Simulation summary

| formula | space group | system | method | remark | result | experiment |
|---|---|---|---|---|---|---|
| MgCd3S2Se2 | P3m1 | lattice parameters set to MgZn3S2Se2 values | GGA-PBEsol | - | minimum optical phonon frequency ω_min at the Γ point (imaginary modes negative) -29.95 cm^-1 | - |
| Pb3HfSn2O9 | P4/mmm | external pressure of 10 GPa | SevenNet-0 (machine-learned potential) | - | average volume per atom 13 A^3/atom | - |
| wurtzite InAs | P63mc | +2% biaxial strain in the (0001) plane | GGA-PBEsol | - | minimum optical phonon frequency ω_min at the Γ point (imaginary modes negative) 38.08 cm^-1 | - |
| TiSi2 | Fm-3m | - | GGA-PBE | - | minimum optical phonon frequency ω_min at the Γ point (imaginary modes negative) 183.2 cm^-1 | - |
| NbWO4 | Cmmm | - | r²SCAN | - | average DOS within approximately ±0.2 eV of the Fermi level 0.464 states/eV per atom | - |
| Rb2Pd3Te4 | Fddd | ε_[100] = +3%, uniaxial | GGA-PBE | - | average volume per atom 33 A^3/atom | - |
| ordered Zn0.5Cd0.5Te | P-4m2 | biaxial ε_∥ = +3.6%, (001) plane | bond-order (force field) | - | minimum optical phonon frequency ω_min at the Γ point (imaginary modes negative) 91.64 cm^-1 | - |
| ZrPdS4 | P2/m | - | rVV10 | without LO-TO splitting | highest phonon wavenumber at q = 0 (without LO–TO splitting) 321 cm^-1 | - |
| ordered In0.25Ga0.75Sb | P-4m2 | - | PET-MAD-S 1.6 (machine-learned potential) | - | G_VRH 26.01 GPa; isotropic Young's modulus in the Voigt–Reuss–Hill (VRH) scheme 65.68 GPa; C11 85.44 GPa; C12 17.56 GPa; C13 34.71 GPa; C33 70.32 GPa | - |
| LaScO3 | P3m1 | - | GGA-PBE | doubtful: the cell is unstable against strain in DFT | C11 187.1 GPa; C12 136.9 GPa; C13 69.01 GPa; C33 123.9 GPa; C44 60.91 GPa | - |
| Al7P4As3 | Cm | - | GGA-PBEsol | - | average volume per atom 21 A^3/atom | - |
| BeAu4O6 | R-3m | - | GGA-PBE | - | average volume per atom 15 A^3/atom | - |
| TiTa | Cmmm | biaxial ε_∥ = -0.5%, (010) plane | GGA-PBEsol | - | D(E_F) 1.790 states/eV per atom; average v_F 3.552 10⁵ m/s; elastic strain energy 0.546 meV per atom; average in-plane stress (σ_xx + σ_yy)/2 (tensile > 0) -0.894 GPa | - |
| Co3Cu4Pt | P3m1 | biaxial ε_∥ = +1.6%, (0001) plane | MACE-MPA-0 (machine-learned potential) | - | elastic strain energy 6.569 meV per atom; average in-plane stress (σ_xx + σ_yy)/2 (tensile > 0) 5.134 GPa | - |
| LaBi | Fm-3m | - | RPBE | - | average DOS within approximately ±0.2 eV of the Fermi level 0.124 states/eV per atom | - |
| CoNi2Cu | R3m | ε_[11-20] = -2.4%, uniaxial | GGA-PBEsol | - | total magnetic moment per atom 0.7 μB per atom | - |
| Ca2HfRuO6 | C2/m | - | vdW-DF2 | - | average DOS within approximately ±0.2 eV of the Fermi level 0.369 states/eV per atom; DOS spin polarization near E_F -99.93 %; maximum site-projected spin moment 1.375 μB | - |
| Ca3FeO4F | I4/mcm | - | PBE+U | - | theoretical E_CBM − E_VBM over the mesh k-points only (may exceed the true E_g, taken as 0 if below 0.1 eV) 3.28 eV | - |
| Lu3C2I | P-3m1 | - | r²SCAN | - | conduction-band effective mass 0.34 m_0 | - |
| Te | Pm-3m | external pressure of 4 GPa | r²SCAN | - | average volume per atom 30 A^3/atom | Te (P3121) at ambient pressure: volume 34.00 Å³/atom (diffraction) |
| RhCuAl2 | Fm-3m | +3.38% shear strain between [001] and [110] | optB88-vdW | - | average DOS within approximately ±0.2 eV of the Fermi level 0.356 states/eV per atom; average v_F 8.467 10⁵ m/s; elastic strain energy 4.028 meV per atom; shear stress 2.880 GPa | - |
| SmMn4Sn6 | C2 | - | GGA-PBE | - | lattice parameter a 11.82 Å; cell length b 6.893 Å; lattice parameter c 6.881 Å; lattice parameter β (conventional cell) 125.4 deg | - |
| MnB2 | P6/mmm | biaxial ε_∥ = -0.8%, (0001) plane | PET-OMat-S (machine-learned potential) | - | elastic strain energy 2.169 meV per atom; average in-plane stress (σ_xx + σ_yy)/2 (tensile > 0) -5.764 GPa | - |
| SnMgO2 | - | two-dimensional (2D) nanosheet, under an in-plane biaxial strain of +1% | GGA-PBE | doubtful | reciprocal of the direction-averaged inverse hole effective mass 1.462 m_0 | - |
| LaCuOSe | P4/nmm | biaxial ε_∥ = -1.6%, (001) plane | HSEsol | - | theoretical band gap 2.7 eV | unstrained LaCuOSe (P4/nmm): band gap 2.82 eV |
| rock-salt CsBr | - | - | GGA-PBEsol | - | conduction-band effective mass 0.37 m_0 | - |
| CrMoN2 | Pmma | - | GGA-PBEsol | doubtful: the cells may differ in a second way, such as a distortion that only some of them made, so their differences needn't come from the stated change | mass density 8.224 g/cm3; mean nearest-neighbour (NN) spacing 2.065 Å | - |
| Si6GeSn5 | Cm | - | LDA | doubtful: the gap is so narrow that the bands may be crossed or inverted | theoretical E_g (direct) 0.170 eV | - |
| rutile TiO2 | P42/mnm | - | LDA | without LO-TO splitting | highest phonon wavenumber at q = 0 (without LO–TO splitting) 816 cm^-1 | highest zone-centre phonon 826 cm⁻¹ (rutile, single crystal, B2g mode) |
| ordered Hf0.25Ti0.75O2 | Cmmm | ε_[010] = -1.5%, uniaxial | GFN1-xTB (tight binding) | - | elastic strain energy 1.814 meV per atom; σ (uniaxial, tension positive) -4.069 GPa | - |
| Y2Al2BN5 | R3m | - | PET-MAD-S 1.6 (machine-learned potential) | - | average volume per atom 13 A^3/atom | - |
| In2GaPAs2 | Immm | external pressure of 4 GPa | LDA | - | average DOS within approximately ±0.2 eV of the Fermi level 0.502 states/eV per atom | - |